First-principles data

According to HSE, a neutral v(In) center in In2Ga2PAs3 (space group Fmm2) (32-atom host supercell) has a theoretical largest gap near E_F of 0.666 eV and a theoretical E_LUMO − E_HOMO of 0.000 eV.
According to B1WC, a neutral v(O) center (site 4 of 6) in ordered Hf0.75Zr0.25O2 (space group Amm2) (24-atom host supercell) has a theoretical largest gap near E_F of 3.129 eV and a theoretical E_LUMO − E_HOMO of 2.359 eV.
According to DD-r2SCANH, Se substituting for S (next to 3 Cd) in PbCd3S4 (space group Cm) (1 in 16) has a theoretical largest gap near E_F of 2.476 eV and a theoretical E_LUMO − E_HOMO of 2.476 eV.
At the DFT-LDA level, an In(Zr) center in ZrSiC2 (space group P3m1) (sublattice concentration 1/9) shows a theoretical largest gap near E_F of 0.566 eV and a theoretical E_LUMO − E_HOMO of 0.000 eV.
According to HISS, monoclinic wolframite ScNbO4 has a theoretical largest gap near E_F of 6.054 eV and a theoretical E_LUMO − E_HOMO of 6.054 eV. When it is measured, the band gap is 4.8 eV (monoclinic wolframite-type, powder, UV-vis diffuse reflectance).
According to HSE03, CaMoSiO5 (space group C2/c) has a theoretical largest gap near E_F of 2.013 eV, a theoretical E_LUMO − E_HOMO of 0.969 eV and a highest spin moment of any atom of 1.198 Bohr magnetons.
At the GGA-PBEsol level, SrBi2O6 (space group P-31m) shows a theoretical largest gap near E_F of 1.258 eV and a theoretical E_LUMO − E_HOMO of 1.258 eV. In experiments on SrBi2O6 (P-31m), the optical gap is 2.0 eV (diffuse reflectance).
According to r²SCAN, ZnAg11Nb4S16 (space group I-42m) has a theoretical largest gap near E_F of 1.105 eV and a theoretical E_LUMO − E_HOMO of 0.393 eV.
At the HSE level, SnSi4 (space group I-4m2) shows a theoretical largest gap near E_F of 0.574 eV and a theoretical E_LUMO − E_HOMO of 0.574 eV.
According to HSE, As substituting for P (next to 4 N) in P4N6O (space group Pnnm) (1 in 16) has a theoretical largest gap near E_F of 5.829 eV and a theoretical E_LUMO − E_HOMO of 5.829 eV.
At the HSE level, a neutral Ga(i) center in In2Ga2STe5 (space group Cm) (30-atom host supercell) shows a theoretical largest gap near E_F of 0.353 eV and a theoretical E_LUMO − E_HOMO of 0.000 eV.
According to HSE, a neutral Si(Ge) center (site 1 of 3) in ordered Ge0.75Si0.25 (space group P2_1/m) (+2% biaxial strain in the (001) plane ({10-10} of the parent hexagonal lattice), 32-atom supercell) has a theoretical largest gap near E_F of 0.503 eV and a theoretical E_LUMO − E_HOMO of 0.503 eV.